First-principles data

crystal & space group & system & method & remark & result & measured \\
\hline
cubic La$_3$S$_4$ & I-43d & spin-orbit: if heavy & anisotropic Eliashberg theory in r2SCAN & - & anisotropic Eliashberg T$_c$ (r2SCAN, with any spin-orbit correction) 16.0 K & - \\
orthorhombic HfWNi$_2$B$_2$ & Pmn2$_1$ & - & r2SCAN meta-GGA & - & ΔH$_f$ -0.54 eV per atom & - \\
tetragonal Fe$_4$AlSi$_3$ & P4/mmm & spin-orbit: if heavy & r2SCAN meta-GGA & - & ρ$_{ph}$(300 K) along the best-conducting direction (r2SCAN, SOC-corrected where applicable) 5.27 μΩ·cm; resistivity anisotropy ρ$_{max}$/ρ$_{min}$ (r2SCAN, with any spin-orbit correction) 1.26; phonon-limited resistivity at 77 K from the Ziman formula (r2SCAN, including any spin-orbit correction) 0.36 μΩ·cm; r2SCAN phonon-limited temperature coefficient of resistivity α at 300 K with any correction for spin-orbit coupling 0.435 % per K; r2SCAN Drude scattering time τ of electrons at 300 K, including any SOC correction 44.7 fs; r2SCAN plasma energy including any spin-orbit correction 4.40 eV & - \\
monoclinic (NO)(B$_2$F$_7$) & P2$_1$ & (010) face & r2SCAN+rVV10 & - & surface energy σ 0.20 J/m^2 & - \\
orthorhombic LiLuF$_4$ & Pnma & - & r2SCAN meta-GGA & - & density 6.58 g/cc; decomposition energy ΔE$_d$ (compound minus competing phases) 62 meV per atom; cohesive energy 5.52 eV per atom & LiLuF4 (scheelite, I41/a): density 6.186 g/cm³ (300 K) \\
hexagonal SnTaTe$_2$ & P-6m2 & - & r2SCAN+rVV10 & - & ΔH$_f$ -0.22 eV per atom & - \\
tetragonal LiFe$_2$GaRh$_2$O$_8$ (100) & P4$_3$2$_1$2 & - & r2SCAN+U & may be polar & surface energy σ 1.64 J/m^2 & - \\
trigonal GaAsHBr & P3m1 & - & r2SCAN with independent particles and HSE06's gap, at long wavelengths & - & IPA birefringence Δn(0) in the static limit 0.265; long-wavelength refractive index (IPA) 2.36 & - \\
In6Ga & Pbcm & - & r2SCAN meta-GGA & - & density 6.97 g/cc; cohesive energy 2.42 eV per atom; DOS(E$_F$) 0.45 per eV per atom & - \\
monoclinic PbGdFeTiO$_6$ & Pc & - & HSE06 hybrid DFT & - & calculated energy gap 2.62 eV & - \\
orthorhombic Li$_2$MgNbO$_2$F$_3$ & Imm2 & - & HSE06 hybrid DFT & - & calculated energy gap 2.54 eV & - \\
Li2CuAlSi2 & P-4m2 & - & r2SCAN meta-GGA & - & density 2.78 g/cc; decomposition energy ΔE$_d$ (compound minus competing phases) 175 meV per atom; cohesive energy 3.39 eV per atom; DOS(E$_F$) 0.31 per eV per atom & - \\
hexagonal Ti$_2$NbC$_3$ & P6$_3$/mmc & - & r2SCAN meta-GGA & - & ΔH$_f$ -0.85 eV per atom & - \\
pyrite-type FeSe$_2$ & - & - & r2SCAN meta-GGA & - & ΔH$_f$ -0.27 eV per atom & FeSe2 (Pnnm): formation enthalpy -109 kJ/mol (give or take 0.052, at 298 K) \\
Ti9SiO20 & Cmmm & - & r2SCANh & without LO-TO splitting & top zone-centre optical mode 842 cm^-1 & - \\
Mg2ZnAs2 & I41/acd & - & r2SCAN+rVV10 & - & magnetic moment per atom 0.00 μ_B/atom & - \\
Cr2NbN3 & P63/mmc & - & r2SCAN meta-GGA & - & bulk modulus B 292 GPa & - \\
Na3MgFe2(PO4)3 & C2/c & - & r2SCAN+U & - & density 3.45 g/cc & - \\
FeCo2Si6 & I4/mmm & (103) surface & r2SCAN meta-GGA & - & surface energy σ 1.58 J/m^2 & - \\
monoclinic Tl$_2$V$_3$O$_7$ & C2/m & - & r2SCAN+U & - & shear modulus 12 GPa; modulus of elasticity in tension 31 GPa & - \\
tetragonal OsZnGe & I4mm & temperature: 300 & Boltzmann equation in PET-MAD, on a structure that the potential relaxed and DFT didn't & - & wave-like tunneling fraction of κ$_L$ at 300 K from the Boltzmann transport equation with a machine learning potential 1.23 %; relative contribution of four-phonon processes to the scattering of heat-carrying modes at 300 K, from the Boltzmann transport equation with a machine-learned potential 7.7 %; phonon mean free path at 50% cumulative lattice thermal conductivity at 300 K (BTE, machine-learning potential) 12.2 nm; κ$_{ph}$(300 K) along a from Boltzmann transport with a machine-learned force field 7.40 W/mK; b-axis lattice thermal conductivity at 300 K (machine-learned interatomic potential, phonon BTE) 7.40 W/mK; lattice thermal conductivity along [001] at 300 K obtained by solving the BTE with MLIP force constants 7.52 W/mK & - \\
trigonal Al$_2$Ti$_2$SnSi$_2$O$_{13}$ & P312 & - & DD-RSH-CAM with spin-orbit coupling & - & calculated minimum direct energy gap less the fundamental gap with the dielectric-dependent range-separated hybrid DD-RSH-CAM 0.07 eV & - \\
orthorhombic TlBaLaSc$_2$Se$_2$S$_4$ (100) & Cmmm & - & r2SCAN meta-GGA & - & surface energy σ 0.24 J/m^2 & - \\
cubic spinel ZnGa$_2$O$_4$ & - & temperature: 300, bands: hse06, carriers: electrons, doping: 19 & derived from HSE06 and from r2SCAN's bands fitted to HSE06's (with spin-orbit coupling) & - & calculated E$_g$ (with SOC) 4.40 eV & - \\